Calculations on NaGaH8 (No. 20) with DFT (r2SCAN) yield a formation energy of -0.07 eV atom⁻¹.
With DFT (r2SCAN), we obtain for FeZr2S4 (No. 8) a V/N of 19.9 Å3/atom.
With hybrid DFT (HSE06), we obtain for CaScMoO4 (No. 74) a theoretical smallest valence-to-conduction band separation at the same k-point of 2.89 eV and a theoretical density of 4.38 g cm⁻³.
With DFT (r2SCAN), we obtain for Pr2Lu3Au4 (No. 193) a V/N of 25.7 Å3/atom.
With hybrid DFT (HSE06), we obtain for Ba3Tb2O5Cl2 (No. 139) (remark: 4f levels left out) a theoretical energy band gap of 4.98 eV.
With DFT-PBE, we obtain for CsLuO2 (No. 194) a net magnetization of 0.00 μB/atom.
With DFT (r2SCAN), we obtain for Na2TiN2 (No. 129) a net magnetization of 0.00 μB/atom.
Calculations on TaO2F (No. 123) with hybrid DFT (HSE06) yield a theoretical smallest valence-to-conduction band separation at the same k-point of 4.07 eV. When TaO2F (perovskite-type with empty A site, Pm-3m) is measured, the band gap is 4.1 eV (powder, diffuse reflectance).
With DFT (r2SCAN), we obtain for Zr2CoSi2 (No. 12) a theoretical density of 6.18 g cm⁻³, an E_hull (compound itself excluded from the hull) of -8 meV atom⁻¹, a cohesive energy per atom of 5.98 eV atom⁻¹ and a total density of states (TDOS) at EF of 0.37 per eV per atom.
With DFT-PBE, we obtain for CaAuGa (No. 62) a theoretical density of 7.78 g cm⁻³, an E_hull (compound itself excluded from the hull) of -56 meV atom⁻¹, a cohesive energy per atom of 3.24 eV atom⁻¹ and a total density of states (TDOS) at EF of 0.45 per eV per atom.
With DFT (r2SCAN), we obtain for LuZnAl (No. 187) a bulk modulus K of 82 GPa.
Calculations on KMnSbCl6 (No. 149) with DFT (r2SCAN) (remark: the magnetic order is undecided) yield a net magnetization of 0.00 μB/atom.
With PBEsol+DMFT at 600 K with a fixed double counting, paramagnetic, we obtain for SrNi5 (P6/mmm) (double counting: fixed, kelvin: 600) a theoretical paramagnetic-phase band gap from dynamical mean-field theory of 0.0 eV, a mass renormalisation factor within DMFT of 1.9, a linear specific-heat coefficient γ (DMFT, per f.u.) of 46.4 mJ/(mol K²), a maximum persistent local moment μ_loc (one Cartesian component, paramagnetic DMFT) of 0.3 μ_B and a largest instantaneous local magnetic moment along one axis from DMFT of 1.01 μ_B.
Calculations on CuNiBr4 (No. 7) with r2SCAN+U+rVV10 yield an energy of the lowest non-ferromagnetic order relative to the ferromagnetic state of -3 meV per magnetic atom.
Calculations on ZnScInS4 (No. 74) with DFT (r2SCAN) yield a formation energy of -1.32 eV atom⁻¹.
Calculations on W2NiB2 (No. 139) with DFT (r2SCAN) yield a net magnetization of 0.00 μB/atom.